First-principles data

## RbSbTe2 (R-3m)
HSE results
computed bandgap energy: 1.18 eV

## tetragonal La2Co3RuGe4 (P-4m2)
r²SCAN results
V/N: 17.7 Å³ per atom

## hexagonal Mo2Ni3Ge (P63/mmc)
GGA-PBEsol results
total magnetic moment per atom: 0.00 μB/atom

## tetragonal FeNi4Zn3 (P4/mmm)
r²SCAN results
remark: the magnetic order is undecided
total magnetic moment per atom: 0.00 μB/atom

## tetragonal MgAl2SiN4 (I-42m)
r²SCANh results
computed bandgap energy: 4.52 eV

## FeTiO3 (Cc)
r²SCAN+U results
V/N: 10.5 Å³ per atom
observed: FeTiO3 (R-3): volume = 10.53 Å³/atom (diffraction)

## Ho2CTe (P63/mmc)
r²SCAN+rVV10 results
modulus of rigidity: 66 GPa
Young's modulus (Y): 163 GPa

## Cd2ZnTe3 (Cc)
r²SCAN+rVV10 results
B_0: 46 GPa

## Al2VS4 (P-3m1)
r²SCAN+rVV10 results
formation energy from the elements: -1.27 eV/atom

## monoclinic TlSeS (C2/c)
r²SCAN+rVV10 results
computed direct band gap: 0.86 eV

## orthorhombic AgSbTe (Pnma)
r²SCAN+rVV10 results
density: 6.04 g/cm3
formation energy ΔE_cp relative to the most competing phases: 62 meV/atom
cohesive energy: 2.82 eV/atom

## hexagonal SrPt2B (11-21) surface (P6222)
r²SCAN results
E_surf: 1.07 J/m²